First-principles data

Na$_{2}$In$_{2}$GeS$_{6}$ (space group Cc, no. 9) / r2SCAN+rVV10 / incompressibility 25 GPa
MgBeSi2P4 (space group I-4) / r²SCAN / a-axis lattice thermal conductivity at room temperature (r2SCAN, phonon BTE) 35.90 W/m-K / κ$_{L}$ along b at room temperature (r2SCAN, phonon BTE) 35.90 W/m-K / c-axis lattice thermal conductivity at room temperature from the Boltzmann transport equation with r2SCAN 36.99 W/m-K / cutoff MFP giving half of the total lattice thermal conductivity at room temperature by the BTE with the r2SCAN meta-GGA 203.9 nm / direction-averaged phonon thermal conductivity of the isotopically pure crystal at room temperature from the Boltzmann transport equation with r2SCAN 37.26 W/m-K / relative weight of four-phonon processes in the scattering of heat-conducting phonons at room temperature (r2SCAN Boltzmann transport) 6.1 %
TaMo8 (space group I4/mmm) / Ziman's formula (on r2SCAN's electron-phonon coupling, with PBEsol's spin-orbit correction) / d ln ρ$_{e}$-ph/dT at room temperature (r2SCAN, SOC-corrected where applicable) 0.382 % per K
NiVO4 (space group C2/c), temperature: 300 / r2SCAN+U / Γ$_{4ph}$/Γ$_{total}$ of heat-carrying phonons at room temperature (r2SCAN+U, BTE) 3.0 % / phonon mean free path at 50% cumulative lattice thermal conductivity at room temperature (BTE, r2SCAN+U) 32.6 nm
(010) KZnScTe$_{3}$ surface (space group Cmcm, no. 63) / r2SCAN+rVV10 / ionization potential 3.1 eV
AlGe$_{3}$C$_{3}$N (space group Pm, no. 6) / HSE06 / calculated smallest direct gap 3.77 eV / calculated band-gap energy (incl. SOC) 2.77 eV
MnNiAl$_{2}$ (space group P4/mmm, no. 123) / r²SCAN / heat of formation -0.5 eV/atom
CaCdO$_{2}$ (space group Pmma, no. 51) / HSE06 / heat of formation -2.0 eV/atom
RbAgNb$_{4}$P$_{2}$S$_{20}$ (space group P1, no. 1) / HSEsol (remark: without LO-TO splitting) / highest optical phonon frequency at Γ 632 cm⁻¹
α-copper(II) orthovanadate / harmonic phonons (r2SCAN+U, with PBEsol+U's Born charges) / lowest ω$_{opt}$(Γ) (r2SCAN+U, < 0 if imaginary) 64 cm⁻¹ / highest Γ-point phonon frequency without LO-TO splitting (r2SCAN+U) 916 cm⁻¹ / min ω$_{ph}$(q) over cell-doubling q (r2SCAN+U, < 0 if imaginary) 51 cm⁻¹ / lowest phonon frequency ω$_{min}$ in r2SCAN+U (negative if imaginary, otherwise set to 0) 0 cm⁻¹ / highest lattice vibrational frequency from r2SCAN with a Hubbard U correction 966 cm⁻¹ / r²SCAN+U mean phonon frequency ⟨ω⟩ 381 cm⁻¹
PrGeSi (space group Imma) / r²SCAN / shear modulus 21 GPa / E-modulus 58 GPa
GdCuS$_{2}$ (space group P2$_{1}$/c, no. 14) / r2SCAN with independent particles and HSE06's gap, where absorption reaches 1 per μm / photon energy at which the absorption coefficient reaches 1 μm⁻¹ 2.25 eV
ZrGe$_{2}$O$_{6}$ (space group P4$_{2}$/mnm, no. 136) / r2SCAN+rVV10 / shear modulus 121 GPa / E-modulus 311 GPa
Sc$_{2}$CS (space group R-3m, no. 166) / Boltzmann equation in r2SCAN / off-diagonal share of the lattice thermal conductivity at room temperature from r2SCAN Boltzmann transport 0.80 % / ⟨Γ/ω⟩ (phonon BTE, r2SCAN, 300 K) 1.12 %
BaCu2SnSe4 (space group Ama2) / r²SCAN / fraction of the positive contribution to thermal expansion canceled by modes with negative Grüneisen parameters at room temperature (r2SCAN) 0.00 % / r2SCAN full-QHA average linear CTE at room temperature 16.6 ppm/K / maximum directional CTE α$_{max}$ (r2SCAN, 300 K) 18.0 ppm/K / lowest principal thermal expansivity at room temperature from r²SCAN 10.1 ppm/K / lowest axial thermal expansivity at room temperature from DFT with the r2SCAN functional 10.1 ppm/K
cubic scandium nitride / r²SCAN / incompressibility 213 GPa [measured: bulk modulus = 221 GPa (powder, synchrotron XRD in a diamond anvil cell to 53.9 GPa)]
NbPt6Ga (space group Fm-3m) / r2SCAN with the coupling to phonons / Sommerfeld constant γ from r2SCAN 6.17 mJ/(mol K²)
α-manganese molybdate (space group C2/m, no. 12) / HSE06, on the structure from r2SCAN+U / electronic part of the relative permittivity (ε$_{el}$) 3.65
(10-11) Y$_{2}$GaTe surface (space group R-3m, no. 166) / r²SCAN / work function φ 3.5 eV
AgGaSeS (space group Cc) / HSE06 / calculated E$_{gap}$ 1.8 eV [measured: AgGaSeS (alloy, I-42d): band gap = 2.33 eV (nanostructure, UV-vis absorption edge extrapolation)]
In$_{4}$GeSb$_{2}$Te (space group I-42m, no. 121), gap: own, wavelength: 193, period: 100, width: 30, height: 150 / r2SCAN+rVV10, with independent particles / index of refraction of the film at 193 nm 0.85 / thin-film extinction coefficient (k) at λ = 193 nm 2.09
GaAlO$_{2}$ (space group R-3m, no. 166) / HSE06 / calculated E$_{gap}$ 0.0 eV
zircon-type gadolinium vanadate / r²SCAN / volume per atom 14 Å^3/atom [measured: volume = 13.63 Å³/atom (diffraction)]
MgZn2S3 (space group Cmc21) / r2SCAN+rVV10 / total magnetic moment per atom 0.0 Bohr magnetons per atom